Simulation summary

rhombohedral SrCP2 [R-3m] by rev-vdW-DF2 -> elastic constant C44 -2.87 GPa
gamma-VH2 [Fm-3m] by PBE -> calculated band gap 0.0 eV
cubic CuAgCoMo [F-43m] by PBEsol -> bulk modulus 204 GPa
VNbCO [P3m1] by PET-MAD-S 1.6 (machine-learned potential) -> lowest optical phonon at the zone centre (negative if imaginary) 156.3 cm⁻¹
WP [P-6m2] by PBE -> density of states within about 0.2 eV of the Fermi level 0.377 states/eV per atom, mean Fermi velocity 6.877 10⁵ m/s
zinc-blende ZnSe [F-43m], uniaxially strained by +1% along [001] by PBEsol -> volume 22 Å³ per atom [measured: unstrained ZnSe (F-43m): volume 22.55 Å³/atom (diffraction)]
tetragonal lithium gallate (LiGaO2) [I4_1/amd] by MACE-MPA-0 (machine-learned potential) -> formation energy -2.1 eV per atom
trigonal Sn2CuAg [P3m1] by WC (remark: doubtful) -> mean Fermi velocity 9.009 10⁵ m/s
rhombohedral ordered Sc0.5Al0.5N [R-3m], [0001], [11-20] shear strain component = +1.12% by PBEsol -> mean distance to the nearest neighbour 2.100 Å, shortest distance from Sc to its first shell of neighbours 2.181 Å, longest distance from Sc to its first shell of neighbours 2.197 Å
rhombohedral MoWC [R3m] by r2SCAN -> volume 12 Å³ per atom
γ-TiAl [P4/mmm] by PBEsol -> bulk modulus 121 GPa [measured: TiAl (γ, P4/mmm): bulk modulus 111 GPa]
antifluorite Rb2S [Fm-3m], at 6 GPa by PBEsol (remark: without LO-TO splitting) -> highest zone-center phonon frequency 215 cm⁻¹